DFT results

Ag3AsS3 in R3c
functional: GGA-PBEsol
lattice parameter a: 10.63 Å
unit cell dimension c: 8.776 Å
crystallographic density D_x: 5.737 g/cm³
mean nearest-neighbour (NN) spacing: 2.349 Å
mean separation ⟨d⟩ between arsenic and its 3 closest neighbors: 2.301 Å
experiment: a = 10.816, c = 8.695 Å (proustite), density = 5.57 g/cm³ (proustite, 298 K)

tetragonal SiS2, Va_S^{×}, 24-atom cell, Si-rich growth conditions
functional: PW91
energy of formation: 1.22 eV

InGaSSe, Ge_Ga in a sheet, 1/9 substitution
functional: PBEsol+D3
theoretical widest gap in the density of states around E_F: 0.820 eV
theoretical energy gap between occupied and unoccupied states: 0.000 eV

CaCdF4 in Pmmn
functional: r²SCAN
theoretical band gap E_g: 4.84 eV

CoNiGeSi in Pmc21, (010) surface, 17.5 Å film
functional: vdW-DF2
remark: doubtful: it includes the strain energy of another functional's geometry
surface energy: 1.53 J/m²

PtZnSn2 in P-3m1
functional: GGA-PBE
volume per atom: 21.8 Å3/atom

NaZnSb (1 0 0) surface in P4/nmm, 4.4 Å thick
functional: RPBE
electron affinity (EA): 2.30 eV

orthorhombic SnS in Pnma, atomically thin sheet, 1 layer thick
functional: HSE
theoretical band gap E_g: 2.16 eV
experiment: SnS (Pnma): optical gap = 1.81 eV (film, 2 layers, 0.8 nm, optical absorbance)

Sb2S3 in R-3m, atomically thin sheet, 2 layers thick
functional: r2SCAN+D4
E_vac − E_VBM: 5.66 eV

Ni2Pd2GeSi3 in Pm
functional: PET-OMat-S (machine-learned potential)
Hill shear modulus: 52.13 GPa
aggregate Young's modulus Y (VRH): 139.3 GPa
ω_max(Γ) of the simulation cell: 404.6 cm-1
enthalpy of mixing ΔH_mix from the Pm end members Ni4GeSi3 and Pd4GeSi3: 44.88 meV per atom

In3GaP2As2 in P3m1, Ga_i^{×}, 32-atom host supercell, chemical potentials taken from the elemental phases
functional: LDA
remark: doubtful: it includes the strain energy of another functional's geometry
energy of formation: 1.74 eV

monoclinic BaBiO3 in C2/m, Pb substituting for Bi (site 1 of 2), 12.5% Pb
functional: GGA-PBEsol
lattice parameter a: 10.59 Å
cell length b: 6.119 Å
unit cell dimension c: 6.169 Å
average nearest-neighbor distance at the 6-coordinate dopant site: 2.218 Å
lattice volume change on a per-atom basis: -0.543 %

BiSbTe3 in P2/m, atomically thin sheet, 3 layers thick
functional: HSE
electron affinity (EA): 4.33 eV

Ni3Sn-type Sc3In
functional: GGA-PBE
lattice parameter a: 6.440 Å
unit cell dimension c: 5.198 Å
experiment: a = 6.421, c = 5.183 Å (D0_19)

CaAg4Bi2 in R-3m, neutral Bi interstitial, 28-atom cell
functional: GGA-PBE
density of states within about 0.4 eV of the Fermi energy: 0.250 states/eV per atom

Ti2NbN3 (0 0 1) surface in Immm, 4.6 Å thick
functional: GGA-PBE
WF: 3.35 eV

ZnSiN2 in P3m1, (11-20) surface, 7.6 Å film
functional: LDA
E_vac − E_VBM: 5.34 eV

Mg6AlSn in P-6m2, Cd_Mg (site 2 of 2), 1/18 substitution
functional: LDA
density of states within about 0.4 eV of the Fermi energy: 0.434 states/eV per atom

Cu2Te4BrCl, atomically thin sheet
functional: HSE
theoretical band gap E_g: 1.81 eV

hexagonal CdS (10-10) surface, 3.6 Å thick
functional: GGA-PBE
theoretical band gap E_g: 1.94 eV
experiment: bulk CdS (greenockite, P63mc): band gap = 2.4 eV

SnZnSe2 in R3m, Zn_Sn^{×}, 28-atom host supercell, chemical potentials taken from the elemental phases
functional: PBE+D3(BJ)
energy of formation: 0.19 eV

α-SnO in P4/nmm
functional: rVV10
volume per atom: 18.7 Å3/atom
experiment: volume = 17.48 Å³/atom (diffraction)

CuNi2O4 in Fd-3m
functional: GGA-PBEsol
remark: doubtful: it includes the strain energy of another functional's geometry
enthalpy of mixing ΔH_mix from the Fd-3m end members Ni3O4 and Cu3O4: -107.4 meV per atom

Sb2Te3 in R-3m, Va_Te^{×} (6-fold site), 35-atom cell, Sb-rich growth conditions
functional: SevenNet-0+D3(BJ) (machine-learned potential)
energy of formation: 0.90 eV

HfNBr, neutral Hf vacancy in a sheet, 24-atom cell
functional: PW91
remark: doubtful
WF: 6.57 eV

Pd4GeSi in C2/m, (100) surface, 13.2 Å film
functional: GGA-PBEsol
density of states within about 0.2 eV of the Fermi energy: 0.279 states/eV per atom

CaMnBi2 (1 0 0) surface in P4/nmm, 9.1 Å thick
functional: r²SCAN
remark: not the ground state
magnetization M: 0.99 Bohr magnetons per atom

Pb3Cd2Se5 in C2/m, (010) surface, 6.0 Å film
functional: GGA-PBEsol
electron affinity (EA): 3.65 eV

ZnAl2S4 in Fd-3m, neutral Zn vacancy, 28-atom cell
functional: HSEsol
remark: doubtful: the moment doesn't fit the electron count, so bands are partly filled on this k-mesh
theoretical widest gap in the density of states around E_F: 2.657 eV
theoretical energy gap between occupied and unoccupied states: 0.000 eV
net magnetic moment of the simulation cell (spin only): 0.999 μB
largest atomic spin magnetic moment: 0.147 μB
experiment: undoped ZnAl2S4 (spinel, Fd-3m): band gap = 3.42 eV

rock-salt TiN (0 0 1) surface in Fm-3m, 6.3 Å thick
functional: GGA-PBE
density of states within about 0.2 eV of the Fermi energy: 0.382 states/eV per atom

SiGeC2 in P-4m2
functional: MACE-MPA-0+D3(BJ) (machine-learned potential)
elastic Debye temperature θ_D: 786.0 K

GdScSi2 in Amm2, neutral Si vacancy (site 1 of 2), 28-atom cell
functional: GGA-PBE
largest displacement magnitude among host-lattice atoms: 0.161 Å